First-principles data

## lithium hexatitanate [C2/m, no. 12], substitutional nitrogen on the oxygen site (site 2 of 7), doped with 3.85% nitrogen
PBE0 results
remark: doubtful
calculated maximum bandgap in the neighbourhood of the Fermi energy: 2.868 eV
lab value: undoped Li2Ti6O13 (C2/m): band gap 3.52 eV (powder)

## InGa₃Al₃Sb₇ [P1, no. 1]
r²SCAN+D3(BJ)-ATM results
calculated maximum bandgap in the neighbourhood of the Fermi energy: 0.968 eV
calculated HOMO-LUMO energy gap ΔE_HL: 0.968 eV

## WSTe [Cm, no. 8]
DFT-HSE06 results
calculated maximum bandgap in the neighbourhood of the Fermi energy: 0.867 eV
calculated HOMO-LUMO energy gap ΔE_HL: 0.867 eV

## B3 beryllium telluride, substitutional phosphorus on the tellurium site, 1/27 substitution
DFT (LDA) results
calculated maximum bandgap in the neighbourhood of the Fermi energy: 2.986 eV
calculated HOMO-LUMO energy gap ΔE_HL: 0.000 eV
lab value: undoped BeTe (F-43m): band gap 2.8 eV

## chalcopyrite cadmium germanium diarsenide [I4̄2d, no. 122], substitutional calcium on the cadmium site, 1/10 substitution
DFT-HSE06 results
calculated maximum bandgap in the neighbourhood of the Fermi energy: 0.653 eV
calculated HOMO-LUMO energy gap ΔE_HL: 0.653 eV
lab value: undoped CdGeAs2 (chalcopyrite, I-42d): band gap 0.53 eV (298 K)

## Mo4S5Se2Te, Cl substituting for Se (site 2 of 2) in a sheet, 1 in 8
HSEsol results
calculated maximum bandgap in the neighbourhood of the Fermi energy: 1.120 eV
calculated HOMO-LUMO energy gap ΔE_HL: 1.120 eV
total spin moment m_s of the cell: 1 μ_B
maximum atom-resolved spin moment: 0.678 μ_B

## InGaAl₄P₆ [P3m1, no. 156], neutral indium on the phosphorus site (site 5 of 6), 36 atoms per supercell
DFT-HSE06 results
remark: doubtful: the moment doesn't fit the electron count, so bands are partly filled on this k-mesh
calculated maximum bandgap in the neighbourhood of the Fermi energy: 0.580 eV
calculated HOMO-LUMO energy gap ΔE_HL: 0.000 eV
total spin moment m_s of the cell: 1 μ_B
maximum atom-resolved spin moment: 0.185 μ_B

## CsRbCd2Sb2 [P-3m1]
DFT-r2SCAN results
calculated maximum bandgap in the neighbourhood of the Fermi energy: 0.427 eV
calculated HOMO-LUMO energy gap ΔE_HL: 0.427 eV

## In₂Ga₅Sb₇ [Cm, no. 8], substitutional arsenic on the antimony site (site 3 of 7), 1/21 substitution
DFT-HSE06 results
calculated maximum bandgap in the neighbourhood of the Fermi energy: 0.364 eV
calculated HOMO-LUMO energy gap ΔE_HL: 0.364 eV

## KFeSSe [P2, no. 3], neutral iron vacancy (site 2 of 2), 48 atoms per supercell
MN15 results
remark: doubtful
calculated maximum bandgap in the neighbourhood of the Fermi energy: 2.007 eV
calculated HOMO-LUMO energy gap ΔE_HL: 2.007 eV

## KZnB3O6 [P-1], neutral O vacancy (site 4 of 6), 44-atom cell
DFT-HSE06 results
calculated maximum bandgap in the neighbourhood of the Fermi energy: 5.162 eV
calculated HOMO-LUMO energy gap ΔE_HL: 5.162 eV

## HgZn₅Te₆ [R3, no. 146], neutral tellurium vacancy (site 1 of 4), 24 atoms per supercell
DFT-HSE06 results
calculated maximum bandgap in the neighbourhood of the Fermi energy: 1.971 eV
calculated HOMO-LUMO energy gap ΔE_HL: 1.971 eV

## Cs₂HfBrI₅ [I4mm, no. 107], neutral hydrogen in an interstitial position, 36 atoms per supercell
DD-r²SCANH results
remark: doubtful: the k-mesh, or the interpolation on it, may be too coarse
calculated maximum bandgap in the neighbourhood of the Fermi energy: 2.604 eV
maximum atom-resolved spin moment: 0.426 μ_B

## Cd₄Zn₃S₅Te₂ [R3m, no. 160]
DFT-HSE06 results
calculated maximum bandgap in the neighbourhood of the Fermi energy: 0.489 eV
calculated HOMO-LUMO energy gap ΔE_HL: 0.489 eV

## Cd2OS [Cmc21], neutral S vacancy, 32-atom cell
DFT-HSE06 results
calculated maximum bandgap in the neighbourhood of the Fermi energy: 1.651 eV
calculated HOMO-LUMO energy gap ΔE_HL: 1.651 eV

## BaNiO3 [P63mc], Al substituting for Ni, 1 in 6
HISS results
calculated maximum bandgap in the neighbourhood of the Fermi energy: 2.549 eV
calculated HOMO-LUMO energy gap ΔE_HL: 1.166 eV
total spin moment m_s of the cell: 1 μ_B
maximum atom-resolved spin moment: 0.324 μ_B